When purple plague (AuAl2) (space group Fm-3m) (+2.4% biaxial strain in the (001) plane) is calculated with EAM (force field) (remark: without LO-TO splitting), the top optical phonon is 227 cm⁻¹.

We ran PET-MAD-S 1.6 (machine-learned potential) on Ir6SiGe (space group I-42m) (remark: without LO-TO splitting) and found that its top optical phonon is 385 cm⁻¹.

Experiment gives CuCaO2 (infinite-layer, P4/mmm) a highest zone-centre phonon of 573 cm⁻¹ (film, 300 K, infrared reflectivity). We ran SevenNet-0 (machine-learned potential) on CuCaO2 (space group P4/mmm) (remark: without LO-TO splitting) and found that its top optical phonon is 540 cm⁻¹.

When InAsO4 (space group I41/a) (on the lattice of BiAsO4) is calculated with PBEsol (remark: without LO-TO splitting), the top optical phonon is 678 cm⁻¹.

When MnP-type WP (space group Pnma) (+1.5% biaxial strain in the (001) plane) is calculated with r2SCAN (remark: without LO-TO splitting), the top optical phonon is 420 cm⁻¹.

We ran PBEsol on GaAlFe6Si4 (space group I4/mmm) (uniaxially strained by +3% along [001], zero transverse strain) (remark: without LO-TO splitting) and found that its top optical phonon is 407 cm⁻¹.

We ran PBEsol on AgYTe2 (space group C2/m) (remark: doubtful: it relaxed to a cell whose proportions differ from the given one's by over 8%; without LO-TO splitting) and found that its top optical phonon is 179 cm⁻¹.

When Zn2Mg2S3Te (space group Amm2) (external pressure of 4 GPa) is calculated with PBEsol (remark: without LO-TO splitting), the top optical phonon is 420 cm⁻¹.

When pyrochlore scandium pyrosilicate (space group Fd-3m) ((111)-plane biaxial strain: -3%) is calculated with r²SCAN+D3(BJ)-ATM (remark: without LO-TO splitting), the top optical phonon is 982 cm⁻¹.

When ThSrF6 (space group Fm-3m) is calculated with HSE06 (remark: without LO-TO splitting), the top optical phonon is 560 cm⁻¹.

We ran r2SCAN on NiAs-type magnesium selenide (remark: without LO-TO splitting) and found that its top optical phonon is 374 cm⁻¹.

When GeTiO4 (space group Cc) (+2% biaxial strain in the (100) plane, other dimensions held) is calculated with HSE12 (remark: without LO-TO splitting), the top optical phonon is 1075 cm⁻¹.

When IrLaH6 (space group R-3m) ((11-20)-plane biaxial strain: +2.4%) is calculated with r2SCAN (remark: without LO-TO splitting), the top optical phonon is 2141 cm⁻¹.

We ran PBEsol on CrTaC (space group P3m1) (under biaxial strain of +1.5% in the (11-20) plane, other dimensions fixed) (remark: without LO-TO splitting) and found that its top optical phonon is 673 cm⁻¹.

When AlIn4N5 (space group I-4m2) is calculated with PET-MAD-S 1.6 (machine-learned potential) (remark: without LO-TO splitting), the top optical phonon is 673 cm⁻¹.

We ran PBEsol on HfScYMgO6 (space group R3) ((0001)-plane biaxial strain: -1.2%) (remark: without LO-TO splitting) and found that its top optical phonon is 673 cm⁻¹.

Experiment gives CO2 (alpha-CO2 (cubic), Pa-3) a highest zone-centre phonon of 2344 cm⁻¹ (film, 65 K, infrared transmission spectroscopy). We ran rVV10 on CO2 (carbon dioxide) (space group R-3c) (external pressure of 1 GPa) (remark: without LO-TO splitting) and found that its top optical phonon is 2319 cm⁻¹.

We ran PBEsol on AlPdBaSi2 (space group I4mm) (remark: without LO-TO splitting) and found that its top optical phonon is 306 cm⁻¹.

When Bi4Al3In (space group P3m1) is calculated with r2SCAN (remark: without LO-TO splitting), the top optical phonon is 294 cm⁻¹.

Measurements on unstrained CsO (Immm) find a highest zone-centre phonon of 742.5 cm⁻¹ (powder, Raman). When CsO (caesium peroxide) (space group Cmce) (uniaxially strained by +2.25% along [010], zero transverse strain) is calculated with GAM (remark: without LO-TO splitting), the top optical phonon is 749 cm⁻¹.

When rhombohedral trinickel carbide ((0001)-plane biaxial strain: -1.2%) is calculated with HSE06 (remark: without LO-TO splitting), the top optical phonon is 703 cm⁻¹.

We ran PBEsol on MgAg2GeTe4 (space group I-42m) (at the lattice parameters of K2MgGeTe4) (remark: without LO-TO splitting) and found that its top optical phonon is 229 cm⁻¹.

When Rb2H2Te (space group C2/c) is calculated with PBEsol (remark: without LO-TO splitting), the top optical phonon is 4051 cm⁻¹.

We ran SevenNet-0 (machine-learned potential) on TiBaAs2 (space group P63/mmc) ((0001)-plane biaxial strain: +2.4%) (remark: without LO-TO splitting) and found that its top optical phonon is 216 cm⁻¹.

When TaB4 (tantalum tetraboride) (space group P63/mmc) is calculated with r2SCAN (remark: without LO-TO splitting), the top optical phonon is 946 cm⁻¹.

We ran PBEsol on Zn5HgS4Te2 (space group R3) (+4.5% shear deformation between [11-20] and [0001]) (remark: without LO-TO splitting) and found that its top optical phonon is 317 cm⁻¹.

When gamma-titanium monoaluminide (uniaxially strained by -3% along [001], zero transverse strain) is calculated with HISS (remark: without LO-TO splitting), the top optical phonon is 334 cm⁻¹.

When BaAgSb (space group P63/mmc) is calculated with r2SCAN (remark: without LO-TO splitting), the top optical phonon is 142 cm⁻¹.

We ran r2SCAN on KNO2 (potassium nitrite) (space group C2) (remark: without LO-TO splitting) and found that its top optical phonon is 1361 cm⁻¹.

We ran r2SCAN on Ga3Sc2La (space group P4/mmm) ((001)-plane biaxial strain: -0.8%) (remark: without LO-TO splitting) and found that its top optical phonon is 230 cm⁻¹.

Measurements on Ba2CaWO6 (Fm-3m) find a highest zone-centre phonon of 838 cm⁻¹ (powder, Raman). When Ba2CaWO6 (barium calcium tungsten oxide) (space group Fm-3m) is calculated with HSEsol (remark: without LO-TO splitting), the top optical phonon is 877 cm⁻¹.

We ran PBEsol on CuPdLa2 (space group Amm2) (remark: without LO-TO splitting) and found that its top optical phonon is 133 cm⁻¹.